Calculated properties

compound & space group & system & method & result & measured \\
\hline
BaSrZr$_2$O$_6$ & Amm2, No. 38 & +1% biaxial strain in the (100) plane & HSE06@PBE & calculated smallest direct gap 5.515 eV & - \\
CaMn2O5 & Pmmn & +3% uniaxial strain along [001] & HSE & calculated smallest direct gap 2.231 eV; largest spin moment on one atom 2.830 μB & - \\
magnesium metagermanate & P2$_1$/m, No. 11 & at 1 GPa & DD-RSH-CAM & calculated smallest direct gap 7.573 eV & MgGeO3 (Pbca) at ambient pressure: optical gap 5.68 eV (polycrystal, 295 K, diffuse reflectance) \\
C$_2$Cl$_4$N$_3$P & Cmcm, No. 63 & at 4 GPa & HSE06+D3(BJ) & calculated smallest direct gap 4.575 eV & - \\
ZrSn$_3$S$_7$Se & R3m, No. 160 & - & HSE & calculated smallest direct gap 1.541 eV & - \\
Cs$_2$BaO$_2$ & P$\bar{1}$, No. 2 & - & r2SCAN0 & calculated smallest direct gap 3.232 eV & - \\
stannite Cu$_2$CdSnTe$_4$ & - & +3% uniaxial strain along [100], other dimensions held & r2SCAN0 & calculated smallest direct gap 1.306 eV & - \\
beta-indium monoselenide & - & - & r2SCAN+D3(BJ) & calculated smallest direct gap 0.877 eV & band gap 1.34 eV (single crystal, 17 K, optical absorption edge) \\
BaLiBi & P6$_3$/mmc, No. 194 & +5.4% shear strain between [0001] and [1-100] & rMGGAC & calculated smallest direct gap 1.246 eV & - \\
ordered W$_{0.5}$Mo$_{0.5}$O$_3$ & - & nanosheet, +1.6% biaxial strain in its plane & GW (G0W0 from PBE) & calculated smallest direct gap 4.907 eV & - \\
La$_3$In$_3$Se$_2$S$_4$ & P1, No. 1 & on the lattice of Y3In3Se2S4 & GW (G0W0 from r2SCAN) & calculated smallest direct gap 1.649 eV & - \\
La2CCl2 & P-3m1 & - & rVV10 & calculated smallest direct gap 0.435 eV & - \\
AgCuBrI & P3m1, No. 156 & - & GW (G0W0 from HSE06) & calculated smallest direct gap 2.268 eV & - \\
SnCdSeTe & P6$_3$mc, No. 186 & - & HSE & calculated smallest direct gap 0.814 eV; hole mass (harmonic mean over directions) 0.297 m_e & - \\
C$_4$H$_{12}$F$_4$O$_2$Se$_2$Sn$_2$ & P$\bar{1}$, No. 2 & - & HSE06+D3(BJ) & calculated smallest direct gap 5.017 eV & - \\
PbGe2Si5 & Pmm2 & at 2 GPa & HSE & calculated smallest direct gap 0.701 eV; median energy of the optical transitions 4.152 eV & - \\
cadmium aluminate & P$\bar{4}$2m, No. 111 & - & HSE & calculated smallest direct gap 4.181 eV & - \\
cesium hexafluoroscandate & Fm$\bar{3}$m, No. 225 & on the lattice of Cs3TbF6 & B1WC & calculated smallest direct gap 7.761 eV & - \\
SrPb2Te3 & P-3m1 & on the lattice of SrCa2Te3 & HSE12s & calculated smallest direct gap 1.596 eV; median energy of the optical transitions 3.376 eV & - \\
H$_4$PdO$_2$I$_2$ & Pmna, No. 53 & at 2.5 GPa & TASK & calculated smallest direct gap 0.866 eV & - \\
Mg$_5$HgS$_4$Se$_2$ & P3m1, No. 156 & -3% biaxial strain in the (11-20) plane & B1WC & calculated smallest direct gap 2.141 eV; median energy of the optical transitions 7.512 eV & - \\
CaCdMo$_2$O$_8$ & I$\bar{4}$, No. 82 & on the lattice of SrCaMo2O8 & HSE & calculated smallest direct gap 4.130 eV; median energy of the optical transitions 8.615 eV & - \\
SnGe$_5$Se$_{12}$ & C2, No. 5 & +2% uniaxial strain along [100] & GGA-PBEsol & calculated smallest direct gap 1.487 eV & - \\
As2Te3 & - & sheet & PBEsol+D3 & calculated smallest direct gap 0.605 eV & - \\
monoclinic zirconia & - & -3% uniaxial strain along [001] & HSE06@PBE & calculated smallest direct gap 5.776 eV & unstrained ZrO2 (monoclinic, P21/c): smallest direct gap 5.3 eV (electron energy loss spectroscopy) \\
carbon tetraiodide & Fdd2, No. 43 & - & DD-PBE0 & calculated smallest direct gap 2.244 eV & - \\
C6H8Al2O4 & P-1 & +2% uniaxial strain along [001], other dimensions held & evGW@r2SCAN & calculated smallest direct gap 6.317 eV & - \\
Pb$_3$CdSe$_4$ & I4/mmm, No. 139 & - & M06-SX & calculated smallest direct gap 0.797 eV & - \\
In$_2$SnS$_5$ & P1, No. 1 & - & r2SCANh & calculated smallest direct gap 2.529 eV & - \\
SrYAgSe$_3$ & Cmcm, No. 63 & +1.5% biaxial strain in the (100) plane & r2SCAN+rVV10 & calculated smallest direct gap 1.935 eV & - \\
Bi$_2$GaS$_4$I & C2/m, No. 12 & on the lattice of Bi2InS4I & HSE & calculated smallest direct gap 2.003 eV & - \\
powellite (calcium molybdate) & - & +4.5% shear strain between [110] and [001] & HSE & calculated smallest direct gap 5.043 eV; energy relative to the unstrained cell 2.834 meV/atom; shear stress 1.527 GPa & unstrained CaMoO4 (tetragonal scheelite, I41/a): band gap 4.5 eV (single crystal, optical absorption) \\